{"compound": "RhNi7O16", "space_group": "P-3m1, trigonal", "method": "r2SCAN+U+rVV10", "remark": "the magnetic order is undecided", "largest atom-resolved magnetic moment [Bohr magnetons]": 0.57, "Js [T]": 0.05, "modulus of the electron spin polarization P(EF) [%]": 100, "energetic preference for ferromagnetism over the lowest-lying alternative ordering [meV per magnetic atom]": 0.0}
{"compound": "O'3-sodium nickel dioxide", "method": "DFT-HSE06", "largest atom-resolved magnetic moment [Bohr magnetons]": 0.88, "Js [T]": 0.00, "energetic preference for ferromagnetism over the lowest-lying alternative ordering [meV per magnetic atom]": -1, "measured": "ordered moment 1 μB (monoclinic Jahn-Teller distorted layered structure, powder, for Ni, neutron diffraction)"}